Calculations on C$_{4}$Hf$_{2}$Lu$_{3}$Sc (C2, #5) with PET-MAD-S 1.6 (machine-learned potential) yield a shear modulus (Hill average) of 84.25 GPa, a Young's modulus (Hill average) of 202.8 GPa, a highest zone-centre vibration of the computed cell of 572.0 cm⁻¹, an energy of mixing from Sc2HfC2 and Lu2HfC2 in the Immm structure of 2.713 meV/atom, a Poisson's ratio (Hill average) of 0.203 and a longitudinal speed of sound in a polycrystal of 4.776 km/s.
With PET-OMat-S (machine-learned potential), we obtain for HfLiZn (P$\bar{6}$m2, #187) a shear modulus (Hill average) of 38.78 GPa, a Young's modulus (Hill average) of 97.59 GPa, an elastic constant C11 of 126.2 GPa, an elastic constant C12 of 28.49 GPa, an elastic constant C13 of 36.69 GPa and an elastic constant C33 of 153.1 GPa.
With PET-MAD-S 1.6+D3(BJ) (machine-learned potential), we obtain for Ge$_{5}$N$_{8}$Zr (R$\bar{3}$m, #166) a shear modulus (Hill average) of 146.4 GPa, a Young's modulus (Hill average) of 360.9 GPa, an elastic constant C11 of 451.8 GPa, an elastic constant C12 of 130.0 GPa, an elastic constant C13 of 107.3 GPa and an elastic constant C33 of 430.2 GPa.
With PET-MAD-S 1.6 (machine-learned potential), we obtain for Ca$_{6}$SSe$_{4}$Te (C2/m, #12) a shear modulus (Hill average) of 33.80 GPa, a Young's modulus (Hill average) of 82.64 GPa, a Poisson's ratio (Hill average) of 0.222, a longitudinal speed of sound in a polycrystal of 5.052 km/s, a transverse speed of sound in a polycrystal of 3.018 km/s and an elastic Debye temperature of 332.7 K.
Calculations on BrCl$_{5}$InLiNa$_{2}$ (P1, #1) with DFT (PBEsol) yield a shear modulus (Hill average) of 7.95 GPa, a Young's modulus (Hill average) of 20.21 GPa, a highest zone-centre vibration of the computed cell of 281.4 cm⁻¹, an energy of mixing from Na2LiInBr6 and Na2LiInCl6 in the R3 structure of 1.423 meV/atom, a Poisson's ratio (Hill average) of 0.272 and a longitudinal speed of sound in a polycrystal of 3.043 km/s.
Calculations on BaZnSnSi2 (I-4m2) with PET-MAD-S 1.6 (machine-learned potential) yield a shear modulus (Hill average) of 14.40 GPa, a Young's modulus (Hill average) of 39.52 GPa, an elastic constant C11 of 63.56 GPa, an elastic constant C12 of 51.26 GPa, an elastic constant C13 of 41.17 GPa and an elastic constant C33 of 68.43 GPa.
With PET-OMat-S (machine-learned potential), we obtain for AgPtSc (I4mm, #107) a shear modulus (Hill average) of 35.63 GPa, a Young's modulus (Hill average) of 96.16 GPa, an elastic constant C11 of 132.6 GPa, an elastic constant C12 of 111.8 GPa, an elastic constant C13 of 80.81 GPa and an elastic constant C33 of 148.3 GPa.
With PET-MAD-S 1.6 (machine-learned potential), we obtain for Ti3Nb2Pd (P4/mmm) a shear modulus (Hill average) of 32.73 GPa, a Young's modulus (Hill average) of 90.36 GPa, an elastic constant C11 of 164.6 GPa, an elastic constant C12 of 136.7 GPa, an elastic constant C13 of 96.59 GPa and an elastic constant C33 of 154.9 GPa.
Calculations on Hg5ZnSe2Te4 (P3m1) with DFT (PBEsol) yield a shear modulus (Hill average) of 14.96 GPa, a Young's modulus (Hill average) of 40.46 GPa, an elastic constant C11 of 69.34 GPa, an elastic constant C12 of 34.87 GPa, an elastic constant C13 of 31.29 GPa and an elastic constant C33 of 76.87 GPa.
With PET-OMat-S (machine-learned potential), we obtain for In$_{2}$Ir$_{2}$Sr (I4/mmm, #139) a shear modulus (Hill average) of 24.44 GPa, a Young's modulus (Hill average) of 67.57 GPa, an elastic constant C11 of 135.1 GPa, an elastic constant C12 of 53.22 GPa, an elastic constant C13 of 88.18 GPa and an elastic constant C33 of 152.5 GPa.
With HSE06 hybrid DFT, we obtain for B$_{3}$GaP$_{4}$ (P3m1, #156) a shear modulus (Hill average) of 120.8 GPa, a Young's modulus (Hill average) of 281.6 GPa, an elastic constant C11 of 307.5 GPa, an elastic constant C12 of 54.19 GPa, an elastic constant C13 of 35.90 GPa and an elastic constant C33 of 401.8 GPa.
With SevenNet-l3i5 (machine-learned potential), we obtain for CoIrRh$_{2}$ (I$\bar{4}$m2, #119) a shear modulus (Hill average) of 91.18 GPa, a Young's modulus (Hill average) of 243.7 GPa, an elastic constant C11 of 313.8 GPa, an elastic constant C12 of 233.8 GPa, an elastic constant C13 of 206.5 GPa and an elastic constant C33 of 316.5 GPa.
Calculations on O$_{5}$Sc$_{2}$Sn (Cmc2$_{1}$, #36) with rigid-ion Morse (force field) yield a shear modulus (Hill average) of 82.10 GPa, a Young's modulus (Hill average) of 209.0 GPa, a Poisson's ratio (Hill average) of 0.273, a longitudinal speed of sound in a polycrystal of 7.278 km/s, a transverse speed of sound in a polycrystal of 4.068 km/s and an elastic Debye temperature of 587.6 K.
Calculations on AgNb$_{2}$Ru (P4/mmm, #123) with PET-OMat-S (machine-learned potential) yield a shear modulus (Hill average) of 66.48 GPa, a Young's modulus (Hill average) of 178.2 GPa, an elastic constant C11 of 216.0 GPa, an elastic constant C12 of 176.8 GPa, an elastic constant C13 of 153.3 GPa and an elastic constant C33 of 281.5 GPa.
With PET-OMAD-S (machine-learned potential), we obtain for TiSi2-type Al$_{2}$Ru (at 8 GPa) a shear modulus (Hill average) of 108.0 GPa, a Young's modulus (Hill average) of 274.4 GPa, a Poisson's ratio (Hill average) of 0.270, a longitudinal speed of sound in a polycrystal of 7.232 km/s, a transverse speed of sound in a polycrystal of 4.060 km/s and an elastic Debye temperature of 570.7 K. In experiments on Al2Ru (orthorhombic TiSi2 type, Fddd) at ambient pressure, the Debye temperature is 520 K (ceramic, from elastic constants, ultrasonic pulse echo).
Calculations on HfN$_{2}$Sc$_{2}$ (Immm, #71) with PET-OMat-S (machine-learned potential) yield a shear modulus (Hill average) of 96.37 GPa, a Young's modulus (Hill average) of 236.8 GPa, a Poisson's ratio (Hill average) of 0.229, a longitudinal speed of sound in a polycrystal of 6.262 km/s, a transverse speed of sound in a polycrystal of 3.714 km/s and an elastic Debye temperature of 507.0 K.
Calculations on CsKLiP (R3m, #160) with DFT (PBEsol) yield a shear modulus (Hill average) of 3.80 GPa, a Young's modulus (Hill average) of 9.41 GPa, an elastic constant C11 of 28.62 GPa, an elastic constant C12 of 5.83 GPa, an elastic constant C13 of 2.83 GPa and an elastic constant C33 of 2.72 GPa.
With PET-MAD-S 1.6 (machine-learned potential), we obtain for Cu2SnSSe2 (Cmc21) a shear modulus (Hill average) of 23.04 GPa, a Young's modulus (Hill average) of 61.70 GPa, a Poisson's ratio (Hill average) of 0.339, a longitudinal speed of sound in a polycrystal of 4.170 km/s, a transverse speed of sound in a polycrystal of 2.060 km/s and an elastic Debye temperature of 244.9 K.
With MACE-MPA-0 (machine-learned potential), we obtain for NaSSeY (Cmmm, #65) a shear modulus (Hill average) of 31.44 GPa, a Young's modulus (Hill average) of 78.45 GPa, a Poisson's ratio (Hill average) of 0.248, a longitudinal speed of sound in a polycrystal of 4.965 km/s, a transverse speed of sound in a polycrystal of 2.875 km/s and an elastic Debye temperature of 327.9 K.
With MACE-MPA-0 (machine-learned potential), we obtain for CaMnRhP2 (I-4m2) a shear modulus (Hill average) of 61.03 GPa, a Young's modulus (Hill average) of 148.3 GPa, an elastic constant C11 of 210.3 GPa, an elastic constant C12 of 43.58 GPa, an elastic constant C13 of 52.66 GPa and an elastic constant C33 of 101.7 GPa.
Calculations on GePb4C4Sn (I-4) with DFT (PBEsol) yield a shear modulus (Hill average) of 50.74 GPa, a Young's modulus (Hill average) of 126.8 GPa, an elastic constant C11 of 140.9 GPa, an elastic constant C12 of 50.39 GPa, an elastic constant C13 of 61.31 GPa and an elastic constant C33 of 131.5 GPa.
With DFT (PBEsol), we obtain for GeSi$_{2}$Sn$_{3}$ (Imm2, #44) a shear modulus (Hill average) of 36.70 GPa, a Young's modulus (Hill average) of 91.16 GPa, a Poisson's ratio (Hill average) of 0.242, a Vickers hardness (empirical estimate) of 5.541 GPa and a longitudinal speed of sound in a polycrystal of 4.681 km/s.
With DFT (PBEsol), we obtain for Pd3MgO6 (Cmmm) a shear modulus (Hill average) of 67.47 GPa, a Young's modulus (Hill average) of 181.2 GPa, a Poisson's ratio (Hill average) of 0.343, a longitudinal speed of sound in a polycrystal of 6.481 km/s and a transverse speed of sound in a polycrystal of 3.168 km/s.
With SevenNet-l3i5 (machine-learned potential), we obtain for Ba2SrTiSn2O9 (P-3m1) a shear modulus (Hill average) of 91.78 GPa, a Young's modulus (Hill average) of 228.5 GPa, an elastic constant C11 of 274.0 GPa, an elastic constant C12 of 88.71 GPa, an elastic constant C13 of 86.22 GPa and an elastic constant C33 of 271.5 GPa.
With DFT (PBEsol), we obtain for Mg$_{5}$S$_{4}$Te (I$\bar{4}$, #82) a shear modulus (Hill average) of 16.40 GPa, a Young's modulus (Hill average) of 44.54 GPa, an elastic constant C11 of 69.94 GPa, an elastic constant C12 of 40.62 GPa, an elastic constant C13 of 46.43 GPa and an elastic constant C33 of 64.39 GPa.
Calculations on BaScZn$_{4}$ (Pmmm, #47) with PET-OMat-S (machine-learned potential) yield a shear modulus (Hill average) of 22.84 GPa, a Young's modulus (Hill average) of 58.11 GPa, a Poisson's ratio (Hill average) of 0.272, a longitudinal speed of sound in a polycrystal of 3.643 km/s, a transverse speed of sound in a polycrystal of 2.038 km/s and an elastic Debye temperature of 239.8 K.
Calculations on BrCd$_{2}$ClF$_{4}$Na$_{2}$ (I4mm, #107) with DFT (PBEsol) yield a shear modulus (Hill average) of 8.80 GPa, a Young's modulus (Hill average) of 24.19 GPa, an elastic constant C11 of 54.19 GPa, an elastic constant C12 of 20.28 GPa and an elastic constant C13 of 23.56 GPa.
With PET-MAD-S 1.6 (machine-learned potential), we obtain for Ga$_{6}$Sr (P4/mmm, #123) a shear modulus (Hill average) of 27.73 GPa, a Young's modulus (Hill average) of 70.95 GPa, an elastic constant C11 of 90.17 GPa, an elastic constant C12 of 22.90 GPa, an elastic constant C13 of 30.89 GPa and an elastic constant C33 of 147.2 GPa.
Calculations on Ca$_{2}$GaIrN (P4/mmm, #123) with PET-OMat-S (machine-learned potential) yield a shear modulus (Hill average) of 38.03 GPa, a Young's modulus (Hill average) of 98.10 GPa, an elastic constant C11 of 114.7 GPa, an elastic constant C12 of 12.86 GPa, an elastic constant C13 of 49.42 GPa and an elastic constant C33 of 378.1 GPa.
Calculations on Ga$_{2}$NTi$_{6}$ (P$\bar{3}$m1, #164) with PET-OMat-S (machine-learned potential) yield a shear modulus (Hill average) of 69.30 GPa, a Young's modulus (Hill average) of 177.0 GPa, an elastic constant C11 of 224.4 GPa, an elastic constant C12 of 92.82 GPa, an elastic constant C13 of 77.67 GPa and an elastic constant C33 of 245.5 GPa.
Calculations on ZrTi2Ag (P4/mmm) with PET-OMAD-S (machine-learned potential) yield a shear modulus (Hill average) of 31.51 GPa, a Young's modulus (Hill average) of 85.49 GPa, an elastic constant C11 of 137.4 GPa, an elastic constant C12 of 58.63 GPa, an elastic constant C13 of 97.67 GPa and an elastic constant C33 of 122.6 GPa.
With DFT (PBEsol), we obtain for Cl$_{4}$LiMgNa (P2/m, #10) a shear modulus (Hill average) of 13.97 GPa, a Young's modulus (Hill average) of 34.67 GPa, a highest zone-centre vibration of the computed cell of 344.2 cm⁻¹, an energy of mixing from Li2MgCl4 and Na2MgCl4 in the Cmmm structure of -1.050 meV/atom, a Poisson's ratio (Hill average) of 0.241 and a longitudinal speed of sound in a polycrystal of 4.342 km/s.